DFT results

Compound & Symmetry & System & expt. & Functional & Remark & Magnetic moment [μB per atom] \\
\hline
Ag$_2$CrGaO$_4$ & C2/m, monoclinic & - & - & vdW-DF2 & - & 0.00 \\
Mg$_4$MnPd$_5$ & P4/mmm, tetragonal & - & - & DFT-PBEsol & not the ground state & 0.43 \\
C$_4$CoFeMn$_2$ & I$\bar{4}$, tetragonal & under uniaxial strain of -3.6% in the [001] direction & - & DFT-r2SCAN & - & 0.22 \\
LaCmBr3Cl3 & P-6 & - & - & DFT-r2SCAN & - & 0.88 \\
VO$_2$ (vanadium dioxide) & Pa$\bar{3}$, cubic & - & - & DFT-PBEsol & - & 0.33 \\
Mn$_3$O$_6$W & R$\bar{3}$, rhombohedral & uniaxial ε_[11$\bar{2}$0] = -1.5%, ε$_⊥$ = 0 & - & TASK & not the ground state & 1.50 \\
CuMn2O4 & Fd-3m & spins parallel & - & WC & - & 0.71 \\
Pb$_2$FeTaO$_6$ (lead iron tantalate) & P4/mmm, tetragonal & -2.4% biaxial strain parallel to (110) & - & DFT-r2SCAN & not the ground state & 0.48 \\
ordered MoVS$_{0.5}$Te$_{3.5}$ & P3m1, trigonal & under uniaxial strain of +1% in the [0001] direction & - & r²SCAN+D3(BJ) & - & 0.17 \\
Br$_6$NbV & P$\bar{3}$1m, trigonal & - & - & MS0 & - & 0.25 \\
Au$_2$Ge$_2$Np & I4/mmm, tetragonal & - & - & DFT-HSE06 & not the ground state & 0.82 \\
Au$_3$Ni$_4$ & I4/mmm, tetragonal & in the ferromagnetic phase & - & WC & - & 0.31 \\
Co$_3$N (tricobalt nitride) & P6$_3$22, hexagonal & -1.6% biaxial strain parallel to (10$\bar{1}$0) & - & DFT-PBEsol & - & 0.60 \\
Sr$_2$CrReO$_6$ (strontium chromium rhenium oxide) & Fm$\bar{3}$m, cubic & - & Sr2CrReO6 (Fm-3m): saturation moment per atom 0.129 μB (film, magnetometry) & optB86b-vdW+U & doubtful & 0.10 \\
GdH$_6$NaRu & F$\bar{4}$3m, cubic & - & - & DFT-HSE06 & - & 0.78 \\
ReTe$_4$W & P$\bar{3}$m1, trigonal & - & - & r²SCAN+rVV10 & - & 0.16 \\
AlCr$_4$N$_3$ & P6$_3$/mmc, hexagonal & constrained to the Ti$_4$AlN$_3$ lattice & - & r²SCAN+rVV10 & - & 1.39 \\
Cr$_3$IrN & Pm$\bar{3}$m, cubic & - & - & HSE12s & doubtful: the run may have ended in a false, metastable or unconverged electronic or spin state & 0.17 \\
O$_7$Si$_2$VZr & C2, monoclinic & in the ferromagnetic phase & - & DFT (LDA) & - & 0.27 \\
Co$_4$PSi$_3$Y$_2$ & P4mm, tetragonal & AFM, alternating (001) planes & - & SOGGA & - & 0.06 \\
L12 CoPt$_3$ & - & uniaxial ε_[110] = +1.5%, ε$_⊥$ = 0 & unstrained Co0.25Pt0.75 (Pm-3m): saturation moment per atom 0.7 μB & BEEF-vdW & doubtful & 0.78 \\
Fe$_4$Ga$_3$Si & Im$\bar{3}$m, cubic & - & - & TASK & - & 1.08 \\
NiCr2SnO6 & R3 & +1.5% biaxial strain in the (11-20) plane, other dimensions held & - & DFT-r2SCAN & - & 0.40 \\
Mn3CoNi4 & P4/mmm & - & - & DFT-PBEsol & - & 0.97 \\
Cu$_3$Mn & Pm$\bar{3}$m, cubic & - & - & DFT-PBEsol & not the ground state & 0.97 \\
Cl$_3$FeRb & Pm$\bar{3}$m, cubic & under uniaxial strain of -0.75% in the [001] direction & - & DFT-PBEsol & - & 0.00 \\
AlCo$_5$ & P$\bar{6}$2m, hexagonal & under an applied pressure of 2 GPa & - & DFT-PBEsol & - & 1.09 \\
Sr3Cr2O8 & R-3m & - & Sr3Cr2O8 (monoclinic, orbitally ordered, C2/c): saturation moment per atom 0.1515 μB (single crystal, in a saturating field, 1.5 K, pulsed high-field magnetisation) & HLE17 & - & 0.15 \\
CrPS$_3$ & C2/m, monoclinic & constrained to the CrPSe$_3$ lattice & - & DFT-HSE06 & - & 0.58 \\
Co$_3$FeMnNi$_2$Pd & P$\bar{1}$, triclinic & - & - & DFT-r2SCAN & - & 1.74 \\
CuGdMg$_2$ & I4/mmm, tetragonal & - & - & HSE12s & - & 0.00 \\
AsCu$_5$Mn & P4/mmm, tetragonal & - & - & DFT (LDA) & - & 0.57 \\